First-principles data

Crystal & Symmetry & System & Theory & Remark & Result & expt. \\
\hline
MgY$_3$N & Pm$\bar{3}$m & - & HSEsol & - & lowest optical-branch frequency at the BZ center (negative for an imaginary mode) 114.9 cm⁻¹ & - \\
ScIrGa2 & Cmcm & - & GGA-PBEsol & without LO-TO splitting & ω$_{max}$(Γ) 235 cm⁻¹ & - \\
NbO & Pm$\bar{3}$m & (110) in-plane biaxial strain of +1% & SevenNet-0 (machine-learned potential) & - & lowest optical-branch frequency at the BZ center (negative for an imaginary mode) 54.36 cm⁻¹ & - \\
BeZnTeSe & P1 & - & r²SCAN & - & formation enthalpy -0.6 eV per atom & - \\
PdNiTe$_4$ & P2/m & - & PBEsol+DMFT & - & largest long-lived d-shell local moment in the paramagnetic state 0.082 μB; maximum instantaneous local moment of a d shell 1.013 μB; quasi-particle mass in units of the bare band mass 1.091 & - \\
half-Heusler MgCuSn & - & - & AM05+SOC & - & mean atomic volume 19 Å³ per atom & volume 20.09 Å³/atom (diffraction) \\
W$_2$MoSi & Ama2 & - & r2SCAN+SOC & - & mean atomic volume 15 Å³ per atom & - \\
CaScLi$_2$Ga$_2$ & P$\bar{3}$m1 & - & HSE & - & lowest optical-branch frequency at the BZ center (negative for an imaginary mode) 87.91 cm⁻¹ & - \\
M'-GdTaO$_4$ & - & - & HSE & - & formation enthalpy -3.3 eV per atom & - \\
TiAgAl & P6$_3$/mmc & - & GGA-PBEsol & - & formation enthalpy -0.2 eV per atom & - \\
ordered Hf$_{0.5}$Ti$_{0.5}$SnC$_2$ & P3m1 & - & GGA-PBEsol & - & Debye temperature from elastic constants 384.4 K & - \\
CdZn$_2$Te$_3$ & P3m1 & - & r²SCAN & - & theoretical band gap 1.3 eV & - \\
InAlTe$_3$ & P2$_1$/m & - & r2SCAN+D3(BJ) & - & lowest optical-branch frequency at the BZ center (negative for an imaginary mode) 20.31 cm⁻¹ & - \\
Mg3CdS4 & R-3m & - & PET-MAD-S 1.6 (machine-learned potential) & - & mean atomic volume 18 Å³ per atom & - \\
SnZn$_3$Se$_2$Te$_2$ & R3m & - & HISS & - & theoretical minimum direct energy gap 1.384 eV & - \\
FrScSe$_2$ & R$\bar{3}$m & keeping the FrLuSe$_2$ lattice & HSE & - & theoretical minimum direct energy gap 2.611 eV & - \\